DFT results

formula  space group  case  theory  result  expt.
CInZr2 MAX phase  -  (0001) slab, slab: large  RPBE  ΔE_F (RPBE) -2.764 eV  -
alpha-Co2Si  -  -  r²SCAN  mean formation energy of a set of vacancies 1.39 eV  -
Hf2ZrGaN  Cmcm  -  r²SCAN  net magnetic moment μ 0.00 Bohr magnetons per atom  -
NaTlTe  Pnma  -  HSE  calculated direct band gap 1.10 eV; calculated band gap with SOC 0.92 eV  -
BaNaO3Tl  C2/c, No. 15  -  r²SCAN  elongation of the Wulff shape 1.127; flatness of the equilibrium crystal shape 1.13; relative area of the most exposed facet family in the Wulff construction 34 %; area-weighted mean surface energy from the Wulff construction 0.62 J m⁻²; formation energy ΔEf for a 5 nm crystallite -1.654 eV atom⁻¹; sphericity (Wulff construction) 0.92  -
BaCN2  I4/mcm, No. 140  -  r²SCAN  K0 63 GPa  bulk modulus 69 GPa (tetragonal, powder, 300 K, high-pressure synchrotron X-ray diffraction in diamond anvil cell)
ZnGaAlTe4  I-4  (100) surface  r²SCAN  γ_surf 0.39 J m⁻²  -
SrYCuS3  Cmcm  -  HSE  calculated electronic band gap 2.30 eV  -